Calculated properties

Q: What does PBE give for TiSiC2 (P6_3mc)?
A: The atomic volume is 11.8 A^3/atom.

Task: estimate the PBEsol result for Ga2PSb (P3m1).
Answer: atomic volume 24.1 A^3/atom

Task: estimate the MACE-MPA-0 (machine-learned potential) result for WGeSi (Cm).
Answer: atomic volume 14.4 A^3/atom

Task: estimate the LDA result for MnPSe3 (R-3) (remark: not the ground state).
Answer: atomic volume 21.2 A^3/atom

Task: estimate the PBE result for GeSi2N4 (Pm).
Answer: atomic volume 11.3 A^3/atom

Q: What does PBEsol give for Ti2Pt2AlAs (Pmn2_1)?
A: The atomic volume is 15.4 A^3/atom.

Task: estimate the MACE-MPA-0+D3(BJ) (machine-learned potential) result for β-BiI.
Answer: atomic volume 39.7 A^3/atom
In experiments on it, the volume is 39.78 Å³/atom (diffraction).

Q: What does LDA give for Bi3Sb3SeS2Te6 (Cm)?
A: The atomic volume is 29.3 A^3/atom.

Task: estimate the vdW-DF-cx result for La2AuAgAl6 (P4mm).
Answer: atomic volume 20.9 A^3/atom

Task: estimate the LDA result for C49 TiSi2 (Cmcm).
Answer: atomic volume 13.6 A^3/atom
In experiments on TiSi2 (Fddd), the volume is 14.14 Å³/atom (diffraction).

Q: What does PBEsol give for WTeCr2O12 (P4)?
A: The atomic volume is 12.1 A^3/atom.

Task: estimate the CHGNet 0.3.0 (machine-learned potential) result for B2 CoTi (Pm-3m).
Answer: atomic volume 13.3 A^3/atom